formula  space group  system  functional  remark  result  experimental value
monoclinic GeSi<sub>5</sub>  Cm  +1.2% equibiaxial strain in (001)  GFN1-xTB (tight binding)  -  strain energy 3.147 meV per atom; mean in-plane normal stress in the tension-positive convention 1.714 GPa  -
t-Se  -  -  r2SCAN  -  K<sub>0</sub> 15 GPa  bulk modulus = 8.3 GPa (298 K)
orthorhombic SSn  Pnma  -1.2% equibiaxial strain in (100)  rVV10  -  softest optical mode frequency at q = 0 (negative if unstable) 34.65 cm-1  -
PdCuSn8  C222  -  PBE+SOC  -  computed E<sub>gap</sub> 0.00 eV  -
Sc3AlN4  Pm  +1% uniaxial strain along [100]  PBE  -  longest center-to-vertex distance in the Sc coordination polyhedron 2.377 Å; strain averaged over the two transverse directions -0.279 %  -
rhombohedral As<sub>3</sub>SbSn<sub>6</sub>  R-3m  -  PET-OMat-S (machine-learned potential)  -  E<sub>form</sub> 0.16 eV/atom  -
hexagonal CaCuP  P6<sub>3</sub>/mmc  uniaxial strain ∥ [0001]: +3%, transverse dimensions constant  r2SCAN  -  mean density of states in a window of roughly ±0.2 eV centred on E<sub>F</sub> 0.133 states/eV per atom; strain energy 5.462 meV per atom; uniaxial stress (+ tensile, − compressive) 3.111 GPa  -
cubic CsF<sub>6</sub>MnNa  F-43m  -  PBE+U  -  average electron effective mass 3.81 m₀  -
tetragonal Ba<sub>2</sub>CaO<sub>6</sub>W  I4/m  -  PET-OMat-S (machine-learned potential)  -  cell volume per atom 15.5 Å3/atom  volume = 14.76 Å³/atom (diffraction)
TaAs2  C2/m  -  PBEsol  -  lattice parameter a 9.345 Å; cell length b 3.373 Å; unit cell dimension c 7.755 Å; ρ<sub>calc</sub> 10.35 g/cm3; average nearest-neighbor distance ⟨d<sub>NN</sub>⟩ 2.595 Å; conventional unit cell angle β 119.7 deg  a = 9.338, b = 3.385, c = 7.757 Å (monoclinic NbAs2-type, single crystal, 300 K, single-crystal X-ray diffraction, on the paper's own axes), density = 10.34 g/cm³ (NbAs2 type, X-ray density, X-ray diffraction)
tetragonal GeO<sub>8</sub>Zr<sub>3</sub>  I-42m  uniaxial strain ∥ [100]: +1%, transverse dimensions constant  rigid-ion Morse (force field)  -  strain energy -16.15 meV per atom; uniaxial stress (+ tensile, − compressive) -3.542 GPa  -
monoclinic Ge<sub>3</sub>Si<sub>3</sub>Sn<sub>2</sub>  Cm  -  HSE06@PBE  -  computed minimum direct band gap 0.699 eV  -
trigonal Al<sub>5</sub>BN<sub>8</sub>Y<sub>2</sub>  P3m1  constrained to the Sc<sub>2</sub>Al<sub>5</sub>BN<sub>8</sub> lattice  PBE  -  average nearest-neighbor distance ⟨d<sub>NN</sub>⟩ 1.846 Å; ⟨d⟩ from the Y site to its 4 NNs 2.135 Å  -
monoclinic CaCr<sub>2</sub>GeO<sub>6</sub>  Cc  -  PBE+U  -  E<sub>form</sub> -2.44 eV/atom  -
monoclinic K<sub>2</sub>O<sub>3</sub>PbSn  C2  +2% biaxial strain parallel to (001), zero out-of-plane strain  LAK  doubtful: it includes the strain energy of another functional's geometry  strain energy -2.072 meV per atom  -
rhombohedral O<sub>6</sub>TiV<sub>3</sub>  R3  +1% equibiaxial strain in (0001)  PBEsol  -  total magnetic moment per atom 0.12 μB/atom  -
orthorhombic GeO<sub>4</sub>Si  Pmmm  -  HSE06  -  computed E<sub>gap</sub> 5.07 eV  -
VPtTe4  P2/m  -2% biaxial strain in the (001) plane  PBE+D3(BJ)  -  mean density of states in a window of roughly ±0.2 eV centred on E<sub>F</sub> 0.534 states/eV per atom; DOS spin polarization near E<sub>F</sub> 40.06 %; maximum spin magnetic moment on a single atom 1.533 Bohr magnetons; strain energy 4.305 meV per atom; mean in-plane normal stress in the tension-positive convention -1.377 GPa  -
rhombohedral AsIn<sub>8</sub>Sb<sub>7</sub>  R3  -  PBEsol  -  ρ<sub>calc</sub> 6.284 g/cm3; average nearest-neighbor distance ⟨d<sub>NN</sub>⟩ 2.779 Å; lattice parameter a 11.12 Å; unit cell dimension c 13.67 Å; ⟨d⟩ from the Sb site to its 4 NNs 2.852 Å  -
hexagonal HfZr  P-6m2  +2% equibiaxial strain in (0001)  PET-MAD-S 1.6 (machine-learned potential)  -  strain energy 11.29 meV per atom; mean in-plane normal stress in the tension-positive convention 3.812 GPa  -
rhombohedral Ru<sub>4</sub>Si<sub>3</sub>Sn  R3  constrained to the Ru<sub>4</sub>GeSi<sub>3</sub> lattice  rSCAN  doubtful: the gap is so narrow that the bands may be crossed or inverted  computed E<sub>gap</sub> 0.06 eV  -
hexagonal O<sub>2</sub>RbSc  P6<sub>3</sub>/mmc  -1.5% equibiaxial strain in (0001)  r2SCAN  -  hole effective mass (harmonic mean over directions) 1.290 m₀; strain energy 5.968 meV per atom; mean in-plane normal stress in the tension-positive convention -4.482 GPa  -
orthorhombic Pb4SSeTe2  Fmmm, #69  -  PBE  -  cell volume per atom 31.9 Å3/atom  -
tetragonal Br<sub>3</sub>Cl<sub>3</sub>Cs<sub>2</sub>Sn<sub>2</sub>  P4mm  uniaxial strain ∥ [100]: +1.6%, transverse dimensions constant  SevenNet-l3i5 (machine-learned potential)  -  strain energy 1.280 meV per atom; uniaxial stress (+ tensile, − compressive) 0.654 GPa  -